DFT results

| Crystal | Space group | System | observed | Functional | Remark | Calculated Eg (direct) [eV] |
|---|---|---|---|---|---|---|
| monoclinic HfCSi4N8 | Pm | - | - | PBEsol | - | 1.957 |
| trigonal InGaN2 | P3m1 | under biaxial strain of -1.5% in the (11-20) plane | In0.5Ga0.5N (alloy, wurtzite, P63mc): band gap = 1.75 eV (film, 295 K, optical absorption) | GW (G0W0 from LDA) | - | 0.886 |
| trigonal Lu2YSc3O9 | P3m1 | - | - | PBEsol | - | 3.818 |
| tetragonal hafnium germanate | P-4m2 | - | - | revPBE | - | 1.067 |
| monoclinic strontium zinc tungstate | - | under biaxial strain of -2% in the (001) plane | - | PBE | - | 3.086 |
| monoclinic Y2GaInN4 | Cm | - | - | HSE06 | - | 1.851 |
| SiS2 | P21/c | - | - | HSE06@PBE | - | 4.127 |
| alpha-germanium selenide | Pnma | - | smallest direct gap = 1.15 eV (single crystal, room-temperature absorption) | LDA | - | 0.832 |
| monoclinic ThHf2O6 | C2/m | - | - | HSE06 | - | 6.787 |
| HgF2 | Fm-3m | - | - | GW (G0W0 from PBE) | - | 2.574 |
| GeBi2Se4 | - | 2D sheet | - | r2SCAN | - | 0.587 |
| GeSi2N4 | P21/m | +2% biaxial strain in the (001) plane | - | vdW-DF | - | 4.011 |
| monoclinic In4GaAlP6 | Cm | +3% [100] uniaxial strain | - | HSE06 | - | 1.797 |
| cubic Li5BiO | F-43m | - | - | PBE0@PBE | - | 1.322 |
| tetragonal Cs2FCl | P4/mbm | - | - | HSE06@PBE | - | 6.267 |
| rhombohedral RbO3Br | R3m | - | - | HSE06 | - | 5.219 |
| monoclinic Zn3HgS2Se2 | Cm | - | - | GLLB-SC | - | 1.545 |
| BiSbSe2Te | R3m | - | BiSbSe2Te (alloy, R-3m): band gap = 0.26 eV (5 K, onset of infrared transmittance) | LDA | - | 0.266 |
| CdZnTe2 | R3m | -3% biaxial strain in the (0001) plane | - | HSE06@PBE | - | 1.544 |
| CdHgSe2 | R3m | -1% biaxial strain in the (0001) plane | - | HSEsol | - | 0.418 |
| orthorhombic Ba3Ti2PbO9 | Cmmm | - | - | HSEsol | - | 3.212 |
| trigonal PbGe2Se3 | P-3m1 | - | - | PW91 | doubtful: the gap is so narrow that the bands may be crossed or inverted | 0.077 |
| In6P5As | Pmm2 | - | - | PBEsol | doubtful: the gap is so narrow that the bands may be crossed or inverted | 0.130 |
| In2TeS | Fmmm | - | - | SCAN | - | 0.218 |
| monoclinic GaAl3As4 | Pm | - | Ga0.25Al0.75As (alloy, F-43m): smallest direct gap = 2.42 eV (300 K, Schottky barrier photoresponse) | PBE | - | 1.054 |
| tetragonal Al2PAs | P-4m2 | strained +4.5% in shear between [001] and [110] | - | HSE06 | - | 2.084 |
| tetragonal GeSc2Te4 | I-4m2 | - | - | rev-vdW-DF2 | doubtful: the gap is so narrow that the bands may be crossed or inverted | 0.115 |
| BiSb5Se3Te6 | - | 2D sheet, uniaxial ε = +1.5% along the shortest lattice translation | - | PBE | - | 0.877 |
| SrS | Fm-3m | on the lattice of SrSe | unstrained SrS (NaCl type, Fm-3m): smallest direct gap = 4.83 eV (single crystal, 2 K, direct gap at X point) | HSE06@PBE | - | 4.171 |
| rhombohedral MgZnO2 | R-3m | under biaxial strain of -1.2% in the (0001) plane | MgZnO2 (alloy, P63mc): band gap = 4.5 eV (film) | PBE+D3(BJ) | - | 3.047 |
| cubic lead hafnate | - | starting from the Pm-3m structure | PbHfO3 (perovskite, Pbam): band gap = 3.4 eV (optical measurement) | HSEsol | - | 3.417 |
| Ag2Al2SeS3 | C2 | - | - | PBE+D3(BJ) | - | 1.725 |